Simulation summary

pyrite-type nickel diselenide by rVV10 -> formation energy -0.20 eV per atom [lab value: formation enthalpy = -108.9 kJ/mol (298 K, quoted from Gmelin's Handbook of Inorganic Chemistry)]